Task: estimate the SevenNet-l3i5 (machine-learned potential) result for LiSrGaP$_2$ (space group I$\bar{4}$m2).
Answer: cell volume per atom 20.2 Å^3/atom

Q: What does r²SCAN give for PtSTe (space group P$\bar{6}$m2) (remark: doubtful: it includes the strain energy of another functional's geometry)?
A: The heat of formation is 0.07 eV atom⁻¹.

Q: What does GGA-PBEsol give for antifluorite Mg$_2$Si?
A: The arithmetic mean of the Voigt and Reuss shear moduli is 46.23 GPa, the aggregate Young's modulus Y (VRH) is 108.9 GPa, the c$_{11}$ is 118.9 GPa, the c$_{12}$ is 24.88 GPa, the c$_{44}$ is 45.74 GPa and the Voigt-Reuss-Hill Poisson ratio ν$_{VRH}$ is 0.177.
In the lab, Mg2Si (Fm-3m) shows a shear modulus of 47.6 GPa (Voigt average from measured stiffnesses), a Young's modulus of 110 GPa (resonant ultrasound), a C11 of 121 GPa, a C12 of 22 GPa (300 K), a C44 of 46.4 GPa (300 K) and a Poisson's ratio of 0.18.

Q: What does HSE give for a two-dimensional crystal of SnPtS$_4$ (+1% equibiaxial in-plane strain)?
A: The conduction band minimum below the vacuum level is 4.66 eV.

Q: What does GGA-PBE give for BaPbRu2O6 (space group P42/mcm) (remark: doubtful: it includes the strain energy of another functional's geometry)?
A: The relative energy vs. I$\bar{4}$2m ordering is 4.516 meV atom⁻¹.

Q: What does GGA-PBEsol give for Li$_2$CdSiSe$_4$ (space group I$\bar{4}$)?
A: The electron effective mass m* is 0.25 m0.

Q: What does PET-OMAD-S (machine-learned potential) give for Hf3Ta2 (space group P3m1) (remark: without LO-TO splitting)?
A: The maximum zone-center phonon frequency (no LO-TO splitting) is 156 1/cm.

Task: estimate the MACE-MPA-0 (machine-learned potential) result for AgCu$_2$Sb (space group P3m1) (uniaxial strain ∥ [11$\bar{2}$0]: +1.5%, transverse dimensions constant).
Answer: total energy per atom referenced to zero strain 1.222 meV atom⁻¹ and uniaxial stress (+ tensile, − compressive) 1.449 GPa

Q: What does PW91 give for bcc Ni?
A: The electronic DOS in a window of about ±0.2 eV centered on the Fermi energy is 1.637 states/eV per atom, the mean magnitude of the group velocity on the Fermi surface is 2.760 10⁵ m/s, the spin polarisation near the Fermi level is -54.65 % and the maximum local spin moment is 0.533 μ_B.
In experiments on Ni (fcc, Fm-3m), the ordered moment is 0.6 μB (for Ni, 0 K, neutron diffraction).

Q: What does GGA-PBE give for ZnCdTe$_2$ (space group R3m)?
A: The unit-cell parameter a is 4.519 Å, the lattice parameter c is 44.55 Å, the crystal density is 5.475 g/cc, the mean nearest-neighbour (NN) spacing is 2.739 Å, the d$_{min}$(Zn–first shell) is 2.673 Å and the largest Zn–ligand distance in the first coordination shell is 2.736 Å.

Q: What does PBE+D3(BJ) give for rock-salt ZnO (space group Fm$\bar{3}$m)?
A: The arithmetic mean of the Voigt and Reuss shear moduli is 68.08 GPa, the aggregate Young's modulus Y (VRH) is 180.9 GPa, the ΔE relative to the ZB phase is 96.31 meV atom⁻¹, the transverse wave speed c$_T$ in a polycrystalline solid is 3.167 km s⁻¹ and the Debye temperature Θ$_D$ from the average sound velocity is 491.4 K.
In experiments on ZnO (P63mc), the Young's modulus is 119 GPa (ceramic, 298 K, 0.5% porosity). In experiments on ZnO (hexagonal, P63mc), the shear modulus is 45 GPa (polycrystal, 293 K). In experiments on ZnO (wurtzite, P63mc), the Debye temperature is 416 K (extrapolated to 0 K). In experiments on ZnO (zincite, P63mc), the transverse speed of sound is 2.803 km/s (polycrystal, 298 K, 99% dense, ultrasonic interferometry).

Q: What does PET-OMat-S (machine-learned potential) give for Ge3Si5 (space group Cm) (-0.75% uniaxial strain along [100])?
A: The wavenumber of the lowest-lying optical phonon at the Brillouin zone centre (negative if imaginary) is 78.00 1/cm.